Calculated properties

| compound | space group | case | theory | remark | result | experiment |
|---|---|---|---|---|---|---|
| hexagonal W₂S₃Se | P6̄m2, no. 187 | - | PET-MAD-S 1.6 (machine-learned potential) | doubtful: it includes the strain energy of another functional's geometry | E_f -0.84 eV per atom | - |
| tetragonal ZnGeAl | P4mm, no. 99 | - | DFT (LDA) | - | E_f 0.18 eV per atom | - |
| NaCl-type HfB | - | - | DFT-r2SCAN | - | density of states within about 0.2 eV of the Fermi energy 0.518 states/eV per atom; average Fermi velocity 7.271 10⁵ m/s | - |
| Al3NPAs | P3m1 | -1.6% biaxial strain in the (0001) plane | CHGNet 0.3.0+D3(BJ) (machine-learned potential) | doubtful: it relaxed to a cell whose proportions differ from the given one's by over 8% | E_strained − E_unstrained 1.251 meV atom⁻¹; ⟨σ∥⟩ (tension positive) -0.810 GPa | - |
| trigonal MgCdSSe | P3m1, no. 156 | +1.5% biaxial (112̄0) strain at constant perpendicular cell length | DFT-PBEsol | - | computed Eg^dir 1.174 eV | - |
| orthorhombic CrO₂ | Pnma, no. 62 | ferromagnetic (010) planes stacked antiferromagnetically | DFT-PBE | - | volume 10.5 Å³/atom | CrO2 (P42/mnm): volume = 9.50 Å³/atom (diffraction) |
| monoclinic VNbO₅ | Cc, no. 9 | +1.5% [001] uniaxial strain | DFT-PBE | - | unit-cell edge length a 12.39 Å; b 4.826 Å; c 5.673 Å; density 4.515 g/cm³; average distance from each atom to its closest neighbor 1.782 Å; minimum first-shell distance around Nb 1.823 Å | - |
| tetragonal Sn₂GeSi | P4̄m2, no. 115 | - | PBE+D3 | - | bulk modulus B 50 GPa | - |
| SbTe | Fm-3m | started as R-3m | PBE+D3(BJ) | - | bulk modulus B 58 GPa | - |
| dhcp Al | - | - | DFT-PBE | - | volume 16.5 Å³/atom | Al (Fm-3m): volume = 16.41 Å³/atom (diffraction) |
| NaCl-type MoN | - | - | DFT-r2SCAN | - | density of states within about 0.2 eV of the Fermi energy 0.834 states/eV per atom; average Fermi velocity 6.077 10⁵ m/s | - |
| cubic MoLiKCl₆ | F4̄3m, no. 216 | - | DFT-PBE | doubtful: it includes the strain energy of another functional's geometry | E_f -1.31 eV per atom | - |
| ZrSSe | - | ultrathin sheet, biaxial strain ε∥ = +1.6% | WC | - | direction-averaged hole mass mh (harmonic mean) 0.201 mₑ; E_strained − E_unstrained 4.713 meV atom⁻¹; average in-plane stress (tensile positive) 1.325 N/m | - |
| TiMoS4 | P-6m2 | - | PBE+D3(BJ) | - | C44 11.26 GPa; Poisson's ratio νH in the Hill approximation 0.264 | - |
| cubic CaNaBr₃ | Pm3̄m, no. 221 | - | DFT-PBEsol | - | computed Eg^dir 3.409 eV | - |
| Na2Cd3Te4 | P-43m | - | revPBE | - | volume 36.7 Å³/atom | - |
| InAlSb2 | P-4m2 | -2.25% biaxial strain in the (001) plane | TPSS | - | computed Eg^dir 0.624 eV | - |
| LaAuAl3 | I4mm | - | DFT-PBE | - | volume 21.1 Å³/atom | - |
| monoclinic Li₄GeCS₆ | Cm, no. 8 | - | PET-MAD-S 1.6 (machine-learned potential) | without LO-TO splitting | ω_max(Γ) 975 cm-1 | - |
| tetragonal Ti₃CN₂ | I4/mmm, no. 139 | - | MACE-MPA-0 (machine-learned potential) | - | E_f -1.53 eV per atom | - |
| rhombohedral CrTiCN | R3m, no. 160 | - | SevenNet-l3i5 (machine-learned potential) | not the ground state | softest optical mode frequency at q = 0 (negative if unstable) 70.84 cm-1 | - |
| tetragonal CdK₂F₂Cl₂ | P4/mmm, no. 123 | - | r2SCAN+rVV10 | - | computed Eg^dir 4.713 eV | - |
| MnP-type FeAs | - | ε_biax = +3% in the (001) plane | DFT-PBEsol | - | unit-cell edge length a 5.544 Å; b 3.315 Å; c 5.825 Å; density 8.112 g/cm³; average distance from each atom to its closest neighbor 2.324 Å; minimum first-shell distance around Fe 2.324 Å | FeAs (Pnma): a = 5.456, b = 3.328, c = 6.031 Å (4 K, neutron powder diffraction, on the paper's own axes); unstrained FeAs (Pnma): density = 7.83 g/cm³ |
| WHfTe4 | - | sheet | DFT-HSE06 | - | WF 5.41 eV | - |
| tetragonal ZrHfMg₂O₆ | I4/m, no. 87 | - | DFT-PBEsol | doubtful | direction-averaged hole mass mh (harmonic mean) 0.791 mₑ | - |
| rutile (TiO₂) | - | ε_biax = +2.4% in the (100) plane | PET-OMAD-S (machine-learned potential) | - | volume 10.5 Å³/atom | unstrained TiO2 (P42/mnm): volume = 10.41 Å³/atom (diffraction) |
| gamma-Fe₂SiO₄ | - | ε_biax = -3% in the (001) plane | PET-OMat-S (machine-learned potential) | - | volume 10.0 Å³/atom | unstrained Fe2SiO4 (Fd-3m): volume = 9.98 Å³/atom (293 K, diffraction) |
| AgGaOS | P3m1 | at 2.5 GPa | DFT-PBEsol | - | volume 15.8 Å³/atom | - |
| h-BN-type MgO | - | +1.5% [0001] uniaxial strain | MACE-MPA-0 (machine-learned potential) | - | E_strained − E_unstrained 1.555 meV atom⁻¹; uniaxial stress (tension positive) 2.887 GPa | - |
| orthorhombic NbLuO₄ | Cmmm, no. 65 | - | DFT-PBE | - | direction-averaged hole mass mh (harmonic mean) 3.129 mₑ | - |
| tetragonal NiRuSi₄ | P4/mmm, no. 123 | - | DFT (LDA) | - | computed energy gap 0.00 eV | - |
| trigonal Pt₃Co₅Fe₂ | P3m1, no. 156 | - | PW91 | - | density of states within about 0.2 eV of the Fermi energy 1.129 states/eV per atom; degree of spin polarisation around EF -54.95 %; maximum site-projected spin moment 2.531 μB | - |